Calculated properties

Calculations on WC-type TaN (under biaxial strain of +1.5% in the (0001) plane) with SevenNet-0 (machine-learned potential) yield a volume per atom of 11 Å^3/atom. When unstrained TaN (P-6m2) is measured, the volume is 10.78 Å³/atom (diffraction).